Calculations on ordered MnS0.5Se0.5 in R-3m with BLYP yield a largest spin moment on one atom of 3.928 μB.
Calculations on CuNi4La in P-6m2 with PBE (remark: doubtful: the run may have ended in a false, metastable or unconverged electronic or spin state) yield a largest spin moment on one atom of 0.025 μB.
Calculations on MnAs2O6 in P-31m (under uniaxial strain of -2.4% in the [11-20] direction) with PBE+U yield a largest spin moment on one atom of 4.554 μB.
With HSE06, we obtain for CuGdLaO4 in Cmmm (remark: doubtful) a largest spin moment on one atom of 6.860 μB.
With SCAN, we obtain for Mn2SiWO7 in Cm a largest spin moment on one atom of 4.480 μB.
Calculations on MnTe in Cmc2_1 (under uniaxial strain of +0.75% in the [010] direction) with HSEsol yield a largest spin moment on one atom of 4.392 μB. Experimentally, unstrained MnTe (NiAs type, P63/mmc) has an ordered moment of 5 μB (for Mn).
With LDA, we obtain for FeNa3O4 in Pmn2_1 (+0.8% equibiaxial strain in (001)) a largest spin moment on one atom of 1.921 μB, an energy relative to the unstrained cell of 0.459 meV/atom and a mean in-plane stress, positive in tension of 0.862 GPa.
With PBEsol, we obtain for a free-standing 2D crystal of ordered VS0.5Se1.5 a largest spin moment on one atom of 0.822 μB.
Calculations on CdMnZnS3 in Imm2 (+0.75% biaxial strain in the (001) plane) with PBE+U yield a largest spin moment on one atom of 4.474 μB.
With r²SCAN+rVV10, we obtain for NiNd2O4 in I4/mmm (9 GPa) (remark: not the ground state) a largest spin moment on one atom of 2.971 μB. Experimentally, NiNd2O4 (low-temperature tetragonal (LTT) Ruddlesden-Popper, P42/ncm) at ambient pressure has an ordered moment of 3.2 μB (powder, for Nd, 1.5 K, earlier experiment).
With PBE, we obtain for VNb4N5 in I4/mmm (remark: doubtful) a largest spin moment on one atom of 1.031 μB.
With PBE+U, we obtain for K14Co2O9 in P-3 a largest spin moment on one atom of 2.640 μB.
Calculations on Ta2Zn2NiO8 in C2/c with PBE+U yield a largest spin moment on one atom of 1.800 μB.
Calculations on CoBa2O3 in C2/c with PBE+U yield a largest spin moment on one atom of 2.570 μB.
Calculations on ScLaBiFeO6 in R3 with r2SCAN (remark: not the ground state) yield a largest spin moment on one atom of 3.856 μB.
With PBEsol, we obtain for Ni2Au in I4/mmm (magnetic moments reversed on every other (100) plane) a largest spin moment on one atom of 0.000 μB and an energy relative to the ferromagnetic start of 18.77 meV per Ni atom.